{"compound": "B19 TiPt", "space_group": "Pmma", "system": "ε_[010] = +4.5%, uniaxial", "method": "MACE-MPA-0 (machine-learned potential)", "mean atomic volume [Å3/atom]": 15.9, "experiment": "unstrained TiPt (Pm-3m): volume 16.26 Å³/atom (diffraction)"}
{"compound": "MgMn2GeO6", "space_group": "R3", "method": "PET-OMat-S (machine-learned potential)", "mean atomic volume [Å3/atom]": 10.5}
{"compound": "CrS2", "space_group": "Fmm2", "method": "vdW-DF-cx", "mean atomic volume [Å3/atom]": 15.9}
{"compound": "Ga7NP6", "space_group": "I-4m2", "method": "PET-MAD-S 1.6+D3(BJ) (machine-learned potential)", "mean atomic volume [Å3/atom]": 18.5}
{"compound": "Cu2In5", "space_group": "C2/m", "method": "PBEsol", "mean atomic volume [Å3/atom]": 21.0}
{"compound": "211 MAX phase Ta2AlC", "system": "pressurized to 15 GPa", "method": "r2SCAN+SOC", "mean atomic volume [Å3/atom]": 13.4}
{"compound": "Mg2ScZn", "space_group": "I4/mmm", "method": "PBEsol", "mean atomic volume [Å3/atom]": 19.8}
{"compound": "LaTeSe2O", "space_group": "P4/nmm", "system": "(001) plane strained biaxially by +1.5%", "method": "PBEsol", "mean atomic volume [Å3/atom]": 23.6}
{"compound": "RhLiZnGa", "space_group": "Pm", "system": "+1.5% uniaxial strain along [001]", "method": "PBEsol", "mean atomic volume [Å3/atom]": 13.7}
{"compound": "Sr2HfPtO6", "space_group": "Fm-3m", "system": "pressurized to 2.5 GPa", "method": "WC", "mean atomic volume [Å3/atom]": 12.8}
{"compound": "SbAsSe4", "space_group": "P-1", "method": "rev-vdW-DF2", "mean atomic volume [Å3/atom]": 26.8}
{"compound": "Ag3Cu2NiSn2", "space_group": "R3m", "method": "LDA", "mean atomic volume [Å3/atom]": 15.5}
{"compound": "Eu2H3Cl", "space_group": "P-3m1", "system": "+1.6% biaxial strain in the (0001) plane", "method": "PET-OMat-S (machine-learned potential)", "mean atomic volume [Å3/atom]": 16.4}
{"compound": "ZrO2", "space_group": "P42/nmc", "method": "MS1", "mean atomic volume [Å3/atom]": 11.5, "experiment": "volume 11.13 Å³/atom (diffraction)"}
{"compound": "PdAu2", "space_group": "C2/m", "system": "ε_[010] = -3.6%, uniaxial", "method": "EAM (force field)", "mean atomic volume [Å3/atom]": 16.2}
{"compound": "ScW5", "space_group": "C2/m", "method": "MACE-MPA-0 (machine-learned potential)", "mean atomic volume [Å3/atom]": 16.7}
{"compound": "HfPd4Al3", "space_group": "R-3m", "system": "(0001) plane strained biaxially by -1%", "method": "PET-OMAD-S (machine-learned potential)", "mean atomic volume [Å3/atom]": 15.0}
{"compound": "In5NAs4", "space_group": "I4/mmm", "method": "LDA", "mean atomic volume [Å3/atom]": 20.6}
{"compound": "ordered HgSe0.5Te0.5", "space_group": "I212121", "method": "r²SCAN", "mean atomic volume [Å3/atom]": 32.5}
{"compound": "AgCu2GaTe4", "space_group": "Pmm2", "method": "r²SCAN", "mean atomic volume [Å3/atom]": 27.5}
{"compound": "TiPdGe", "space_group": "P-62m", "system": "ε_[1-100] = +2%, uniaxial", "method": "r²SCAN", "mean atomic volume [Å3/atom]": 15.6, "experiment": "unstrained TiPdGe (P-62m): volume 15.52 Å³/atom (293 K, diffraction)"}
{"compound": "Hg2CdTe3", "space_group": "I4/mmm", "method": "SevenNet-0 (machine-learned potential)", "mean atomic volume [Å3/atom]": 29.2}
{"compound": "BaNi4InO7", "space_group": "F-43m", "system": "spins parallel", "method": "optPBE-vdW", "mean atomic volume [Å3/atom]": 13.2}
{"compound": "LiLuCl4", "space_group": "I41/a", "system": "+2.4% biaxial strain in the (100) plane", "method": "r²SCAN", "mean atomic volume [Å3/atom]": 22.4}
{"compound": "Bi2Si3O9", "space_group": "P63/m", "system": "ε_[1-100] = +1.2%, uniaxial", "method": "PBEsol", "mean atomic volume [Å3/atom]": 13.8}
{"compound": "Zr2Co2Sn", "space_group": "P4/mbm", "system": "+3% uniaxial strain along [001]", "method": "PBEsol", "mean atomic volume [Å3/atom]": 16.5}
{"compound": "Bi2GeN", "space_group": "P63/mmc", "method": "MACE-MPA-0 (machine-learned potential)", "mean atomic volume [Å3/atom]": 22.1}
{"compound": "Ga6AlN2As5", "space_group": "Cm", "method": "GFN1-xTB (tight binding)", "mean atomic volume [Å3/atom]": 20.0}
{"compound": "C12H6N2O2S", "space_group": "P21/c", "system": "pressurized to 2 GPa", "method": "r2SCAN+D4", "mean atomic volume [Å3/atom]": 9.7, "experiment": "C12H6N2O2S (P21/c) at ambient pressure: volume 10.99 Å³/atom (120 K, diffraction)"}
{"compound": "Au4Cu3", "space_group": "Immm", "method": "r²SCAN", "mean atomic volume [Å3/atom]": 15.0}
{"compound": "POF", "space_group": "P41212", "method": "r²SCAN", "mean atomic volume [Å3/atom]": 15.8}
{"compound": "LaPd2Zn2", "space_group": "I4/mmm", "method": "r²SCAN", "mean atomic volume [Å3/atom]": 19.4}